With DFT-PBEsol, we obtain for tetragonal ZnFeTi4 [P4/mmm, No. 123] an electronic density of states near the Fermi level (within about 0.4 eV) of 0.831 states/eV per atom. When TaB2 (P6/mmm) is measured, the volume is 8.93 Å³/atom (diffraction). With DFT-HSE06, we obtain for AlB2-type TaB2 [P6/mmm] a volume per atom of 9 Å^3/atom. With MACE-MPA-0+D3(BJ) (machine-learned potential), we obtain for tetragonal AlIn4As5 [I-4m2, No. 119] an arithmetic mean of the Voigt and Reuss shear moduli of 23.18 GPa, a polycrystalline Young's modulus (Hill) of 61.89 GPa, an elastic tensor component C11 of 101.9 GPa, an elastic tensor component C12 of 30.24 GPa, an elastic tensor component C13 of 54.35 GPa and an elastic tensor component C33 of 80.41 GPa. Calculations on tetragonal AgYLaSc [P4mm, No. 99] with DFT-HSE06 (remark: doubtful) yield an average band velocity magnitude at E_F of 3.342 10⁵ m/s.